[PBEsol+SOC] body-centered cubic niobium, -1% axial strain in the [001] direction: volume = 17.7 Å³ per atom [measured: unstrained Nb (Im-3m): volume 17.98 Å³/atom (diffraction)]
[PET-OMat-S (machine-learned potential)] La12Zn3Al (P4/mmm): volume = 30.7 Å³ per atom
[PBEsol] NaLiTiTeO6 (R3) (remark: doubtful): mean electron mass = 0.87 electron masses
[r²SCAN+D3(BJ)] SnHf2S4Se2 (#156), (0001)-plane biaxial strain: +1.5%: volume = 24.0 Å³ per atom
[RPA@r²SCAN] Au2AgSb (gold silver antimonide) (#123): energy of formation = 0.05 eV per atom
[revTPSS] silicon pyrophosphate (#176), (0001)-plane biaxial strain: -1%: computed smallest direct gap = 6.295 eV
[MACE-MPA-0 (machine-learned potential)] rock-salt LaN (Fm-3m): longitudinal speed of sound in a polycrystal = 5.500 km/s, transverse speed of sound in a polycrystal = 3.007 km/s, elastic Debye temperature = 376.7 K [measured: Debye temperature 300 K (B1, calorimetric, computed per mole of metal atoms only, low-temperature specific heat)]
[PET-OMat-S (machine-learned potential)] RuNiCu9Al intermetallic (#156): volume = 12.2 Å³ per atom
[PET-OMAD-S (machine-learned potential)] Tl2AgRhCl6 (Fm-3m) (remark: without LO-TO splitting): top optical phonon = 323 cm⁻¹
[r²SCAN+rVV10] Ca2MnSbO6 (C2/m), +3.6% shear strain between [001] and [010] (remark: not the ground state): net moment = 0.40 μB per atom
[r²SCAN] SnHf2GeO8 (#65): energy of formation = -2.85 eV per atom
[AM05] Ga2AsBi (#122): volume = 27.5 Å³ per atom